First-principles data

rock-salt BaSe in Fm-3m was studied in PBEsol+SOC, where its V/N equals 35.1 A^3/atom. When it is measured, the volume is 35.94 Å³/atom (diffraction).

Within PET-OMAD-S (machine-learned potential), Mg2ScPd2 in C2/m is found to have a V/N of 17.3 A^3/atom.

thallium rubidium selenide (TlRbSe) in F-43m was studied in HSE06, where its V/N equals 40.1 A^3/atom.

Cu1 F1 Mg1 Te1 in P4/nmm was studied in HISS+SOC, where its V/N equals 16.8 A^3/atom.

Within PBEsol, SiO2 in P21/c is found to have a V/N of 14.8 A^3/atom. Experimentally, SiO2 (P3221) has a volume of 13.03 Å³/atom (diffraction).

cesium gold sulfide (CsAuS) in Cmcm was studied in r2SCAN+rVV10, where its V/N equals 32.3 A^3/atom.

MgBi2HfO6 in R3 was studied in r2SCAN, where its V/N equals 13.6 A^3/atom.

Within r2SCAN, barium calcium cadmium antimonide (BaCaCdSb2) in Cmc21 is found to have a V/N of 33.5 A^3/atom.

strontium calcium oxide (SrCaO2) in R-3m was studied in r2SCAN, where its V/N equals 15.5 A^3/atom.

Within PET-OMAD-S (machine-learned potential), Ga4N3As in Pmm2 is found to have a V/N of 13.6 A^3/atom.

Within PBEsol, MgHf2Pd3 in P4/mmm is found to have a V/N of 17.2 A^3/atom.

SeS2 in C2 (+0.5% uniaxial strain along [010]) was studied in BEEF-vdW (remark: doubtful: it relaxed to a cell whose proportions differ from the given one's by over 8%), where its V/N equals 32.2 A^3/atom.

ScPt2Cd in Fmmm was studied in PBEsol (remark: doubtful: it relaxed to a cell whose proportions differ from the given one's by over 8%), where its V/N equals 16.6 A^3/atom.

the Pd-Pb compound Pd3Pb in Pm-3m was studied in PBEsol, where its V/N equals 16.5 A^3/atom. In the lab, it shows a volume of 16.16 Å³/atom (diffraction).

Within SevenNet-0 (machine-learned potential), As2 Br1 Ca4 I1 in R-3m is found to have a V/N of 30.3 A^3/atom.

Mn3PtAs in P-4m2 was studied in LDA, where its V/N equals 16.2 A^3/atom.

Au2 Li1 Na1 Pb2 Te4 in P2 was studied in r2SCAN, where its V/N equals 31.0 A^3/atom.

Within HSE06, the Zr-Ta-Au compound Zr5TaAu2 in P-4m2 is found to have a V/N of 20.2 A^3/atom.

Within LDA, Al1 Ga1 In1 P1 Te3 in Cm is found to have a V/N of 28.2 A^3/atom.

the Ti-Mo compound TiMo2 in Cmmm was studied in r2SCAN, where its V/N equals 15.6 A^3/atom.

Within SevenNet-0 (machine-learned potential), V3Mn6Zn2Cd in Cmmm (remark: doubtful: it relaxed to a cell whose proportions differ from the given one's by over 8%) is found to have a V/N of 13.3 A^3/atom.

Within HSE06, TiMo2AlC2 in P63/mmc is found to have a V/N of 11.9 A^3/atom.

Within PBEsol, Ge1 Si6 Sn1 in P3m1 is found to have a V/N of 21.9 A^3/atom.

Within HSE06, indium aluminum gallium phosphide (In3Al2GaP6) in C2/m is found to have a V/N of 18.4 A^3/atom.